Calculated properties

HSEsol run on NdTl5S4 [C2/m] (remark: 4f levels left out) finished: calculated band-gap energy = 1.0 eV
hybrid DFT (HSE06) run on AlGa2N3 [Cmc21], temperature: 300 finished: lattice thermal conductivity along the c axis at 300 K (BTE, HSE06) = 125.81 W/m-K, HSE06 gain in phonon thermal conductivity at 300 K on removing isotope scattering = 6.0 %
r²SCAN, with independent particles run on Co3Ti4 [R-3] finished: extinction coefficient k of the film at 193 nm = 2.22, film n at 193 nm = 0.96, layer thickness d (OD = 3, λ = 193 nm) = 51 nm
DFT (r2SCAN) run on Y4SrSe5 [R-3m] finished: ρ_calc = 5.56 g cm⁻³, energy relative to the most stable decomposition products = 9 meV atom⁻¹, E_coh = 5.17 eV/atom, DOS(E_F) = 0.38 per eV per atom
r²SCAN, for the best-conducting or the mean polarisation run on Bi8Cu3La4 [P-42m] (remark: above a zero of ε1 at 1.74 eV that is too damped to count) finished: lowest plasmon energy (best-conducting or mean polarization) = 12.67 eV
DFT (r2SCAN) run on B2 GaCo [Pm-3m] finished: volume = 12 Å^3/atom [observed: volume = 11.92 Å³/atom (diffraction)]
a photodiode's simulation (drift-diffusion, with HSE06's gap and carriers and r²SCAN+rVV10's spectrum) run on InBi3S6 [R3m] finished: PD bandwidth = 2.79 GHz, bandwidth-efficiency product (BEP) = 1.11 GHz, saturation current density J_sat = 1090.2 A/cm², QE at 980 nm = 40 %
r²SCAN+U run on FeSeO3F [P21/c] finished: ρ_calc = 4.32 g cm⁻³, energy relative to the most stable decomposition products = -19 meV atom⁻¹
r²SCANh run on monoclinic Ga2O3 finished: ε_s = 11 [observed: static permittivity = 10 (β, monoclinic)]
DFT (r2SCAN) run on 211 MAX phase AlTa2C finished: compression modulus = 208 GPa [observed: bulk modulus = 251 GPa (MAX phase)]
isotropic Eliashberg theory in r²SCAN run on Pt8YP2 [C2/m] finished: isotropic Eliashberg T_c (r2SCAN) = 0.4 K
DFT (r2SCAN) run on orthorhombic VInO4 finished: G-modulus = 45 GPa, Young's modulus E = 116 GPa
DFT (r2SCAN) run on InBaO3 (221) [Pm-3m] finished: surface energy per unit area = 0.8 J m⁻²
strained cells' stresses (r²SCAN+rVV10) run on SbSe2 [Cmc21] finished: longitudinal modulus used as AMSET input = 48 GPa
DFT (r2SCAN) run on Nd2PdGe3 [Pmm2] finished: ρ_calc = 7.66 g cm⁻³, energy relative to the most stable decomposition products = 37 meV atom⁻¹, DOS(E_F) = 0.36 per eV per atom
r²SCAN+U run on MgFe(CO3)2 [R-3] (remark: without scattering by spins) finished: lattice thermal conductivity along the a axis at 300 K from the Boltzmann transport equation with r2SCAN+U = 10.26 W/m-K, lattice contribution to the thermal conductivity along b at 300 K (Peierls–Boltzmann equation, r2SCAN with a Hubbard U correction) = 9.84 W/m-K, r²SCAN+U Boltzmann transport lattice thermal conductivity κ_lat along [001] at 300 K = 9.34 W/m-K, largest principal value of the r2SCAN+U BTE lattice thermal conductivity tensor at 300 K = 10.51 W/m-K, average lattice thermal conductivity of the isotopically pure crystal at 300 K (BTE, r2SCAN+U) = 9.73 W/m-K
DFT (r2SCAN) run on LaGeSbO6 [P312] finished: maximum directional lattice thermal conductivity at 300 K from the Boltzmann transport equation with r2SCAN = 10.07 W/m-K
DFT (r2SCAN) run on Pd5MnS [P4/mmm] finished: magnetic moment per atom = 0.0 μB per atom
HSEsol run on ordered In0.5Al0.5Se [I4/mcm] finished: ρ_calc = 5.02 g cm⁻³, energy relative to the most stable decomposition products = 43 meV atom⁻¹
DFT (r2SCAN) run on SnHf2 [P63/mmc] finished: volume = 21 Å^3/atom
r²SCAN+rVV10, with independent particles run on half-Heusler NiTiSb finished: extinction coefficient k of the film at 193 nm = 2.20, film n at 193 nm = 1.70, layer thickness d (OD = 3, λ = 193 nm) = 49 nm
hybrid DFT (HSE06) run on MgCdTe2 [P-4m2] finished: calculated band-gap energy = 2.4 eV
r²SCAN0 run on Na3Lu(PO4)2 [C2/m] finished: calculated band-gap energy = 7.9 eV
AMSET without the carriers' screening of phonons (r²SCAN's bands fitted to HSE06's, with spin-orbit coupling) run on SnCu2Tl2Te4 [Fmm2] finished: ratio of POP to total scattering rate for electrons in the pristine crystal at T = 900 K = 96 %, n-type power factor anisotropy at 900 K (AMSET, best-axis peak over worst-axis value at the same doping) = 1.7, maximum n-type power factor along the best axis at 900 K (AMSET) = 21.2 μW/(cm K²), AMSET n-type conductivity at 900 K for n = 10¹⁹ cm⁻³ = 34 S/cm, μ_n from AMSET at 900 K and 10¹⁹ electrons/cm³ = 20 cm²/(V s)
r²SCAN+rVV10, from the Fermi surface run on InSb4Te7 [P-3m1] finished: directionally averaged Drude plasma energy = 1.44 eV
Meep, on r²SCAN run on Co9Ge4H2 [Fmm2], gap: HSE06, wavelength: 248, period: 100, width: 30, height: 150 finished: wire-grid PER at 248 nm = 32.8 dB, WGP transmission T (λ = 248 nm) = 44 %
r²SCAN+rVV10 run on In2HgGeAs4 (102) [I-42m] finished: surface energy per unit area = 0.7 J m⁻²
DFT (r2SCAN) run on PuSb [P4/mmm] finished: hyperbolic bandwidth = 0.16 eV, C* = 1, perceptual lightness L* = 74, a* = 1, colour coordinate b* = 0.0, minimum plasma energy over polarizations = 1.21 eV
DFT (r2SCAN) run on Tc2ZrPa [Fm-3m] finished: G-modulus = 40 GPa, Young's modulus E = 111 GPa
DFT (r2SCAN) run on MgGd3O (111) [Pm-3m] finished: surface energy per unit area = 0.9 J m⁻²
DFT (r2SCAN) run on Co3Ge [P63/mmc] finished: volume = 11 Å^3/atom
DFT-PBEsol run on In2Cu2La (310) [C2/m] finished: surface energy per unit area = 0.9 J m⁻²